Within linear response in r²SCAN, tetragonal S1 Si1 Y2 (I41/amd, #141) is found to have an electron-phonon coupling constant λ of 0.12.

cubic H3 Na1 Pd1 (Pm-3m, #221) was studied in linear response in PBEsol, where its electron-phonon coupling constant λ equals 0.31.

Within linear response in r²SCAN, Re3Pd (P63/mmc) is found to have an electron-phonon coupling constant λ of 0.27.

Within linear response in PBEsol, tetragonal As1 Ir1 K1 (P4/nmm, #129) is found to have an electron-phonon coupling constant λ of 0.44.

cubic H6 Th1 Y1 (Pm-3, #200) was studied in linear response in PBEsol, where its electron-phonon coupling constant λ equals 0.33.

Within linear response in r²SCAN, cubic Ba1 H8 Rh1 (Fm-3m, #225) is found to have an electron-phonon coupling constant λ of 1.45.

Within linear response in PBEsol, hexagonal Al1 Ca1 Si1 (P63/mmc, #194) is found to have an electron-phonon coupling constant λ of 0.69.

1T-palladium diselenide was studied in linear response in PBEsol, where its electron-phonon coupling constant λ equals 0.41.

Within linear response in PBEsol, orthorhombic O1 Ti2 Zr1 (Cmmm, #65) is found to have an electron-phonon coupling constant λ of 0.34.

orthorhombic Cu1 Lu2 Si3 (Imm2, #44) was studied in linear response in PBEsol, where its electron-phonon coupling constant λ equals 0.30.

trigonal Al1 I1 Y1 (P-3m1, #164) was studied in linear response in PBEsol, where its electron-phonon coupling constant λ equals 0.22.

Within linear response in r²SCAN, trigonal H3 Lu1 N1 Th1 (P3m1, #156) is found to have an electron-phonon coupling constant λ of 1.85.

Within linear response in PBEsol, hexagonal C2 Ge1 Mo1 Ti2 (P63/mmc, #194) is found to have an electron-phonon coupling constant λ of 0.63.

hexagonal Ga1 Ge1 Sr6 (P-6, #174) was studied in linear response in PBEsol, where its electron-phonon coupling constant λ equals 0.19.

hexagonal Sn5 Sr1 (P6/mmm, #191) was studied in linear response in PBEsol, where its electron-phonon coupling constant λ equals 1.03.

tetragonal B2 Be1 Ir2 (I4/mmm, #139) was studied in linear response in r²SCAN, where its electron-phonon coupling constant λ equals 0.18.

pyrite-type rhodium ditelluride was studied in linear response in PBEsol, where its electron-phonon coupling constant λ equals 0.67.

Within linear response in PBEsol, tetragonal Co4 Sc1 Si4 Zr1 (P4/mmm, #123) is found to have an electron-phonon coupling constant λ of 0.20.

ZrTiTc2 (Fm-3m) was studied in linear response in r²SCAN, where its electron-phonon coupling constant λ equals 0.45.

Within linear response in r²SCAN, rhombohedral H8 Y2 Zr1 (R-3m, #166) is found to have an electron-phonon coupling constant λ of 0.39.

Sc4Se3S (R-3m) was studied in linear response in r²SCAN, where its electron-phonon coupling constant λ equals 0.63.

orthorhombic copper ditelluride (CuTe2) (Pnnm, #58) was studied in linear response in PBEsol, where its electron-phonon coupling constant λ equals 0.62. As measured, CuTe2 (Pa-3) has an electron–phonon coupling constant of 0.5 (by McMillan's formula, from Tc and the Debye temperature).

Within linear response in PBEsol, orthorhombic H2 Hf3 Pd1 (Pmmm, #47) is found to have an electron-phonon coupling constant λ of 0.74.

Within linear response in r²SCAN, tetragonal Ca1 H2 Pd1 (P4/mmm, #123) is found to have an electron-phonon coupling constant λ of 0.40.